We ran r2SCAN+D3(BJ) on orthorhombic SiP2 [Pbam] and found that its calculated smallest direct gap is 1.349 eV. Experiment gives it an optical gap of 1.89 eV (300 K, optical absorption).

We ran DFT-r2SCAN on LiBiO<sub>3</sub> [R-3] and found that its calculated smallest direct gap is 1.848 eV. In experiments on LiBiO3 (Pccn), the optical gap is 1.7 eV (diffuse reflectance).

We ran MACE-MPA-0 (machine-learned potential) on Al<sub>3</sub>Ta<sub>3</sub>N<sub>8</sub> [Pm] (+0.75% biaxial strain in the (001) plane) and found that its energy relative to the unstrained cell is 0.844 meV/atom and its mean in-plane stress, positive in tension is 1.293 GPa.

We ran rev-vdW-DF2 on Sn2Ge2SSe3 [Pm] (-2.4% uniaxial strain along [100]) and found that its volume is 24.7 Å³ per atom.

We ran DFT-PBE on Sc<sub>2</sub>TaNbN<sub>4</sub> [P-6m2] (P-6m2 order with 20% unlike pairs) and found that its density of states within about 0.4 eV of the Fermi level is 0.301 states/eV per atom and its energy relative to the P-6m2 order with 40% unlike pairs is 179.9 meV/atom.

When WMoS<sub>2</sub>Se<sub>2</sub> [P-6m2] (-0.5% uniaxial strain along [1-100]) is calculated with PBE+D3(BJ), the mean electron mass is 0.65 electron masses.

We ran PW91 on Li<sub>3</sub>Ag [Fm-3m] and found that its volume is 16.9 Å³ per atom.

When Sr<sub>2</sub>ZrVO<sub>6</sub> [P4/mmm] (+4.5% biaxial strain in the (001) plane) is calculated with DFT-PBEsol (remark: doubtful: it includes the strain energy of another functional's geometry), the energy relative to the unstrained cell is 73.55 meV/atom.

We ran DFT-PBE on Ti7CN6 [R-3m] (-2.4% uniaxial strain along [0001]) and found that its mean transverse strain is 0.619 %.

We ran PBEsol+U on R-phase BiFeO<sub>3</sub> (at 1.5 GPa) and found that its volume is 12.0 Å³ per atom. Experimentally, BiFeO3 (R3c) at ambient pressure has a volume of 12.47 Å³/atom (295 K, diffraction).

We ran PET-OMAD-S (machine-learned potential) on MgAl<sub>2</sub>S<sub>2</sub>Se<sub>2</sub> [I4<sub>1</sub>md] and found that its elastic constant C44 is 33.00 GPa.

We ran PET-MAD-S 1.6 (machine-learned potential) on NaLuSe<sub>2</sub> [R-3m] (remark: without LO-TO splitting) and found that its top optical phonon is 194 cm⁻¹.

When a free-standing 2D crystal of TaMoO<sub>4</sub> is calculated with DFT-r2SCAN, the density of states within about 0.2 eV of the Fermi level is 0.282 states/eV per atom.

When Li<sub>2</sub>CuBi [Fm-3m] (at 12 GPa) is calculated with DFT (LDA), the density of states within about 0.2 eV of the Fermi level is 0.283 states/eV per atom and the mean Fermi velocity is 8.120 10⁵ m/s.

We ran DFT-PBEsol on CuNi<sub>3</sub>In<sub>2</sub> [P-6m2] (-1% biaxial strain in the (0001) plane) (remark: doubtful) and found that its mean in-plane stress, positive in tension is -2.796 GPa.

We ran GFN1-xTB (tight binding) on rutile TiO2 [P42/mnm] (+1% uniaxial strain along [001]) and found that its volume is 9.3 Å³ per atom. When unstrained TiO2 (P42/mnm) is measured, the volume is 10.39 Å³/atom (300 K, diffraction).

We ran PET-OMAD-S (machine-learned potential) on NaAsF<sub>6</sub> [Fm-3m] and found that its bulk modulus is 21 GPa.

We ran PBE0@PBE on Li<sub>7</sub>BiO<sub>6</sub> [R3] and found that its calculated band gap is 4.51 eV.

When a free-standing 2D crystal of Mo<sub>2</sub>SeS<sub>3</sub> (+0.8% biaxial strain in its plane) is calculated with DFT-PBE, the hole mass (harmonic mean over directions) is 2.850 m_e, the energy relative to the unstrained cell is 1.634 meV/atom and the mean in-plane stress, positive in tension is 1.214 N/m.

When ZrTiN<sub>2</sub> [R-3m] (-1.5% biaxial strain in the (0001) plane) is calculated with DFT-PBEsol, the volume is 10.4 Å³ per atom.

We ran PET-MAD-S 1.6 (machine-learned potential) on Ga<sub>2</sub>PAs [P3m1] and found that its elastic constant C44 is 36.83 GPa, its Poisson's ratio (Hill average) is 0.239, its Vickers hardness (empirical estimate) is 6.754 GPa, its longitudinal speed of sound in a polycrystal is 5.245 km/s, its transverse speed of sound in a polycrystal is 3.073 km/s and its elastic Debye temperature is 364.8 K.

We ran DFT-r2SCAN on V<sub>2</sub>CrO<sub>3</sub>F<sub>6</sub> [Cc] and found that its largest spin moment on one atom is 2.790 μB.

We ran DFT-PBEsol on Mn2STe [P3m1] (remark: not the ground state) and found that its net moment is 2.39 μB per atom.

When Mg<sub>2</sub>Hg<sub>2</sub>TeSe<sub>3</sub> [R3m] is calculated with PET-OMat-S (machine-learned potential) (remark: without LO-TO splitting), the top optical phonon is 295 cm⁻¹.

When In<sub>2</sub>TeSe [Cm] (+1.12% shear strain between [001] and [010]) is calculated with r2SCAN+D3(BJ), the energy relative to the unstrained cell is 0.280 meV/atom and the shear stress is 0.240 GPa.

When TaMoN<sub>2</sub> [P6<sub>3</sub>/mmc] (+1.5% biaxial strain in the (10-10) plane) is calculated with DFT-PBE, the volume is 10.8 Å³ per atom.

We ran DFT-PBEsol on Sb2B3N5 [R3m] (at 5 GPa) and found that its volume is 9.2 Å³ per atom.

When TiTaNb2Co4 [Amm2] (+1.6% uniaxial strain along [001]) is calculated with DFT-r2SCAN, the density of states within about 0.2 eV of the Fermi level is 0.831 states/eV per atom, the energy relative to the unstrained cell is 1.766 meV/atom and the uniaxial stress, positive in tension is 2.623 GPa.

We ran GFN1-xTB (tight binding) on Si<sub>7</sub>C [P-43m] and found that its volume is 18.9 Å³ per atom.

We ran r2SCAN+D3(BJ) on MgSn<sub>5</sub>O<sub>6</sub> [P4mm] (+1.5% biaxial strain in the (001) plane) (remark: doubtful) and found that its strain normal to the (001) plane is -1.396 %.

When BaTiO<sub>3</sub> [Pm] (+1.5% biaxial strain in the (001) plane) is calculated with CHGNet 0.3.0 (machine-learned potential), the volume is 13.6 Å³ per atom. When unstrained BaTiO3 (R3m) is measured, the volume is 12.83 Å³/atom (diffraction).

When BaFe2HfO6 [R3] (-3.6% biaxial strain in the (0001) plane) is calculated with DFT-PBEsol (remark: doubtful), the mean electron mass is 5.19 electron masses.